First-principles data

[HSE] YMn2Ga2C [P4/mmm], uniaxial strain ε = -3% along [100]: theoretical band gap = 0.00 eV
[TPSSh] Tl2ZnGeS4 [I-42m], in the Tl2CdGeS4 lattice: theoretical band gap = 1.54 eV
[PBEsol+SOC] CuV2O4 [Fd-3m] (remark: not the ground state): theoretical band gap = 0.00 eV
[HSE] Fe2Co3Ni [P4mm]: theoretical band gap = 0.00 eV
[HSE] strontium telluride [P6_3/mmc], uniaxial strain ε = +1.2% along [11-20]: theoretical band gap = 2.59 eV; vs lab value: unstrained SrTe (Fm-3m): smallest direct gap 3.6 eV (optical spectroscopy)
[HSE] stannite Cu2HgGeS4 [I-42m], -0.5% biaxial strain in the (110) plane: theoretical band gap = 1.18 eV; vs lab value: unstrained Cu2HgGeS4 (high-temperature orthorhombic, Pmn21): band gap 1.6 eV
[GGA-PBEsol] Sn4S7Te [R3m]: theoretical band gap = 0.24 eV
[rVV10] magnesium boron nitride [P6_3/mmc], under biaxial strain of -0.75% in the (0001) plane: theoretical band gap = 1.38 eV
[HSE06+D3(BJ)] 3R-tungsten diselenide: theoretical band gap = 1.53 eV; vs lab value: WSe2 (2H, P63/mmc): band gap 1.2 eV
[optB86b-vdW] spinel nickel germanate: theoretical band gap = 0.72 eV
[mBJ] tetragonal silicon disulfide [I-42d], under biaxial strain of -1.6% in the (001) plane: theoretical band gap = 4.10 eV
[sX-LDA] magnesium acetylide [P4_2/mnm], +1.6% biaxial strain parallel to (110), zero out-of-plane strain: theoretical band gap = 3.50 eV
[rev-vdW-DF2] HfSnS2 [R-3m]: theoretical band gap = 0.00 eV
[HISS] Sc4TiN4 [I4/m]: theoretical band gap = 0.00 eV
[HSE] Pt4Ag [I4/m], in the Pt4Cu lattice: theoretical band gap = 0.00 eV
[HSE] FeGa2Te4 [P-42m], uniaxial strain ε = -2.4% along [001] (remark: not the ground state): theoretical band gap = 0.88 eV
[r2SCAN-L] Hf3VC4 [Pmmm], on the lattice of Hf3TaC4: theoretical band gap = 0.00 eV
[HSE] Ga7P6Sb [R3m]: theoretical band gap = 0.60 eV
[HSE12s] ordered BaAu2Al0.5Ga0.5Ge [C222]: theoretical band gap = 0.00 eV
[LDA] AlBAs2 [R3m]: theoretical band gap = 0.56 eV
[DD-r2SCANH] ordered K0.5Na0.5LiSe [P4mm]: theoretical band gap = 4.07 eV
[r2SCAN+D3(BJ)] lead tetrachloride [C2/c], pressurized to 4.5 GPa: theoretical band gap = 1.67 eV
[r2SCAN+D4] SO2 [P212121], +3% shear strain between [001] and [010]: theoretical band gap = 2.91 eV
[HSE03] GaAl2N3 [P63mc], -1% biaxial strain in the (0001) plane: theoretical band gap = 4.38 eV; vs lab value: GaAl2N3 (alloy, P63mc): band gap 4.87 eV (film, optical transmittance and reflectance)
[DD-r2SCANH] Zn4SSeTe2 [Cm], +3% uniaxial strain along [010]: theoretical band gap = 1.54 eV
[LDA] ordered Si0.25Ge0.75O2 [P2]: theoretical band gap = 2.56 eV
[DD-r2SCANH] BeCN2 [I-4m2], +4.5% biaxial strain parallel to (001), zero out-of-plane strain: theoretical band gap = 6.51 eV
[HSE] tetragonal scheelite bismuth vanadate, uniaxial strain ε = +1% along [001]: theoretical band gap = 3.32 eV
[HSE] VRu2Zn [P4/mmm], pressurized to 8 GPa: theoretical band gap = 0.00 eV
[HSE] Rb2AsF5 [I4mm]: theoretical band gap = 6.44 eV
[optB86b-vdW] silicon monosulfide [Cmc2_1] (remark: doubtful: the gap is so narrow that the bands may be crossed or inverted): theoretical band gap = 0.06 eV
[PBEsol+SOC] Heusler ZrAu2In [Fm-3m]: theoretical band gap = 0.00 eV